- Sr2Pd4As3Pb (space group P-4m2): MACE-MPA-0 (machine-learned potential) average volume per atom 21.6 Å3/atom
- UGe3 (space group Pm-3m): GGA-PBEsol average volume per atom 17.7 Å3/atom [experiment: volume = 18.60 Å³/atom (diffraction)]
- MnNi6Al (space group P4/mmm): SevenNet-l3i5 (machine-learned potential) average volume per atom 11.0 Å3/atom
- Hf2Ti2MoIr3 (space group I-4m2): GGA-PBEsol average volume per atom 15.9 Å3/atom
- Ti6CSb (space group R-3): HISS density of states N(E) averaged over approximately EF ± 0.2 eV 0.326 states/eV per atom
- CaOsFeP2 (space group I-4m2): GGA-PBEsol calculated energy gap 0.00 eV
- Sr2CuCrO3S (space group Pmmn), ↑↑ spin arrangement: GGA-PBEsol lattice constant a 3.866 Å, b-axis lattice constant 3.866 Å, lattice parameter c 15.30 Å, density 5.387 g/cm^3, average nearest-neighbor distance 2.170 Å
- Hf2ZrTiO8 (space group C2/m): HSE average volume per atom 11.9 Å3/atom
- SnS2 (space group R-3m), at p = 3 GPa: TASK calculated energy gap 1.84 eV [experiment: SnS2 (P-3m1) at ambient pressure: optical gap = 2.29 eV (300 K, piezoreflectance)]
- Sb4SSeTe4, nanosheet: revTPSS (remark: doubtful) E_vac − E_CBM 4.15 eV
- MoCoB2 (space group Pnma): r²SCAN density 8.047 g/cm^3, average nearest-neighbor distance 1.969 Å, lattice constant a 5.225 Å, b-axis lattice constant 3.141 Å, lattice parameter c 8.877 Å, mean Co-site bond distance (CN = 5) 2.033 Å
- KClF6 (space group R-3m): BLYP+D3 average volume per atom 14.8 Å3/atom